Calculated properties

We ran rVV10 on tantalum(IV) oxide in P-3m1 and found that its density of states within about 0.2 eV of the Fermi level is 0.747 states/eV per atom and its mean Fermi velocity is 2.975 10⁵ m/s. When NiSi<sub>3</sub>TiZr in Amm2 is calculated with PET-OMat-S (machine-learned potential), the shear modulus (Hill average) is 61.30 GPa, the Young's modulus (Hill average) is 158.5 GPa, the Poisson's ratio (Hill average) is 0.293, the longitudinal speed of sound in a polycrystal is 6.375 km/s, the transverse speed of sound in a polycrystal is 3.449 km/s and the elastic Debye temperature is 463.2 K. When Pd6AgAu3Sb2 in Cm is calculated with DFT-PBEsol, the lowest optical phonon at the zone centre (negative if imaginary) is 34.70 cm⁻¹. We ran GLLB-SC on Sr2PtSe in P4/mmm and found that its hole mass (harmonic mean over directions) is 0.665 m_e. We ran DFT-HSE06 on indium monoantimonide-IV in Cmcm (uniaxial strain ∥ [001]: -1.2%) and found that its density of states within about 0.4 eV of the Fermi level is 0.297 states/eV per atom. When CaAl2Te4 in Cccm is calculated with DFT-PBEsol, the formation energy is -0.76 eV per atom. When O₆SiSrTe in P-6c2 is calculated with DFT-r2SCAN, the density is 4.878 g/cm³, the mean distance to the nearest neighbour is 1.896 Å, the lattice constant a is 4.948 Å, the lattice constant c is 10.90 Å and the mean distance from the Sr site to its 6 nearest neighbours is 2.530 Å. We ran DFT-PBEsol on CoPtSe<sub>4</sub> in P2/m (uniaxial strain ∥ [010]: +1.5%) and found that its calculated band gap is 0.00 eV. We ran WC on Ag<sub>4</sub>BaCaS<sub>4</sub> in C2/m and found that its electron effective mass is 0.14 electron masses. When AgCuO<sub>2</sub> in Pmna is calculated with DFT (LDA), the calculated band gap is 0.00 eV. When TiCo2Ga in Fm-3m (+1.5% biaxial strain in the (001) plane) is calculated with DFT-PBEsol, the density of states within about 0.2 eV of the Fermi level is 0.508 states/eV per atom, the mean Fermi velocity is 2.638 10⁵ m/s, the spin polarisation near the Fermi level is 59.90 %, the largest spin moment on one atom is 0.577 μB, the energy relative to the unstrained cell is 4.085 meV/atom and the mean in-plane stress, positive in tension is 3.678 GPa. We ran DFT-PBEsol on Cd<sub>4</sub>HgTe<sub>5</sub> in R3m and found that its shear modulus (Hill average) is 14.12 GPa, its Young's modulus (Hill average) is 38.04 GPa, its elastic constant C11 is 64.39 GPa, its elastic constant C12 is 32.09 GPa and its elastic constant C13 is 28.12 GPa. We ran AM05 on AlO<sub>8</sub>ScTa<sub>2</sub> in Cmmm (remark: doubtful: it includes the strain energy of another functional's geometry) and found that its formation energy is -2.96 eV per atom. When CuS<sub>2</sub>Sc in R3m is calculated with DFT-PBEsol (remark: without LO-TO splitting), the highest zone-center phonon is 392 cm⁻¹. We ran PET-OMat-S (machine-learned potential) on Ba<sub>2</sub>IrO<sub>6</sub>Pd in Fm-3m (remark: not the ground state; without LO-TO splitting) and found that its highest zone-center phonon is 575 cm⁻¹. We ran DFT (LDA) on dimanganese boride in I4/mcm (constrained to the Co<sub>2</sub>B lattice) and found that its density of states within about 0.2 eV of the Fermi level is 0.852 states/eV per atom. We ran DFT-r2SCAN on Zn5S3TeSe in P1 and found that its static dielectric constant is 9.4. We ran DFT-PBEsol on Ag<sub>2</sub>Br<sub>6</sub>InSc in R3 (remark: without LO-TO splitting) and found that its highest zone-center phonon is 216 cm⁻¹. We ran DFT-r2SCAN on 3R beta-CCuNS in R3m (ε = +2% along [11-20], all other strain components zero) and found that its lowest optical phonon at the zone centre (negative if imaginary) is 115.7 cm⁻¹, its mean electronic relative permittivity is 4.520 and its long-wavelength refractive index (mean over directions) is 2.126. We ran DFT-PBEsol on aluminum orthoniobate in F-43m (remark: doubtful) and found that its hole mass (harmonic mean over directions) is 2.322 m_e. When BaN<sub>3</sub>Ta in Cmcm is calculated with PET-OMat-S (machine-learned potential), the volume is 18.1 Å³ per atom. When Au<sub>2</sub>ScZn in P4/mmm is calculated with MACE-MPA-0 (machine-learned potential), the elastic constant C44 is 37.42 GPa, the Poisson's ratio (Hill average) is 0.363, the longitudinal speed of sound in a polycrystal is 3.380 km/s, the transverse speed of sound in a polycrystal is 1.565 km/s and the elastic Debye temperature is 201.3 K. When dreyerite (bismuth orthovanadate) is calculated with DFT-r2SCAN (remark: without LO-TO splitting), the highest zone-center phonon is 877 cm⁻¹. In the lab, BiVO4 (I41/amd) shows a highest zone-centre phonon of 858 cm⁻¹ (Raman). We ran DFT-HSE06 on Mn<sub>2</sub>Nb<sub>3</sub>Pd in P4/mmm and found that its volume is 14.9 Å³ per atom. When Cu<sub>2</sub>S<sub>5</sub>Sr<sub>2</sub>Th in C2/m is calculated with MACE-MPA-0 (machine-learned potential), the shear modulus (Hill average) is 22.71 GPa, the Young's modulus (Hill average) is 58.11 GPa, the Poisson's ratio (Hill average) is 0.279, the longitudinal speed of sound in a polycrystal is 3.832 km/s, the transverse speed of sound in a polycrystal is 2.120 km/s and the elastic Debye temperature is 247.9 K. When AgAsO<sub>4</sub>Zn in I-4 is calculated with DD-RSH-CAM, the calculated band gap is 4.83 eV. We ran DFT-HSE06 on AgGaSc<sub>2</sub> in Fm-3m (remark: doubtful: the average over energy may be far from the value at the Fermi level itself, and can even change the other way) and found that its density of states within about 0.2 eV of the Fermi level is 0.433 states/eV per atom. We ran DFT-PBEsol on GaO<sub>4</sub>ScZn in R3m (constrained to the InGaZnO<sub>4</sub> lattice) and found that its lowest optical phonon at the zone centre (negative if imaginary) is 102.1 cm⁻¹, its mean electronic relative permittivity is 4.524, its long-wavelength refractive index (mean over directions) is 2.127 and its birefringence (extraordinary less ordinary index) is -0.015. We ran LAK on AsCSc<sub>2</sub> in P6<sub>3</sub>/mmc and found that its calculated band gap is 0.00 eV. We ran PET-OMAD-S (machine-learned potential) on silicon(IV) oxide in C2 and found that its volume is 17.3 Å³ per atom. As measured, SiO2 (P3221) has a volume of 12.57 Å³/atom (diffraction). When IrPdSi2 in Pmc21 is calculated with DFT-r2SCAN, the electron-phonon coupling constant λ is 0.385 and the electrons' mean free path at 300 K is 6.505 nm. When MgInBr2Cl in P4/mmm (+1% uniaxial strain along [110]) is calculated with DFT-HSE06 (remark: without LO-TO splitting), the highest zone-center phonon is 309 cm⁻¹.